crystal & space group & case & measured & functional & remark & result \\
\hline
NbVO$_{4}$ & Cmmm & - & - & MACE-MPA-0 (machine-learned potential) & - & volume per atom 11.6 Å³/atom \\
BaFe$_{2}$TiO$_{6}$ & R3 & +2% [0001] uniaxial strain & - & GGA-PBEsol & doubtful & electron band mass 4.97 m_e \\
rutile (TiO$_{2}$) & - & -1.5% equibiaxial strain in (001) & unstrained TiO2 (P42/mnm): volume 10.40 Å³/atom (diffraction) & Buckingham (force field) & - & volume per atom 9.9 Å³/atom \\
NiSe$_{2}$ & Pa-3 & - & - & GGA-PBEsol & - & density of states within about 0.4 eV of the Fermi energy 0.597 states/eV per atom \\
GeSi$_{5}$ & P2/m & pressurized to 2 GPa & - & GFN1-xTB (tight binding) & without LO-TO splitting & maximum zone-center phonon frequency (no LO-TO splitting) 464 1/cm \\
SnPbZrNbO$_{6}$ & P4mm & pressurized to 5 GPa & - & LDA & doubtful & density of states within about 0.2 eV of the Fermi energy 0.192 states/eV per atom \\
hcp Cr & P6$_{3}$/mmc & - & Cr (Im-3m): volume 11.99 Å³/atom (diffraction) & RPBE & - & volume per atom 12.1 Å³/atom \\
fluorite RuO$_{2}$ & - & - & RuO2 (P42/mnm): formation enthalpy -72.8 kcal/mol (298 K) & MACE-MPA-0 (machine-learned potential) & - & ΔE$_{f}$ -0.85 eV per atom \\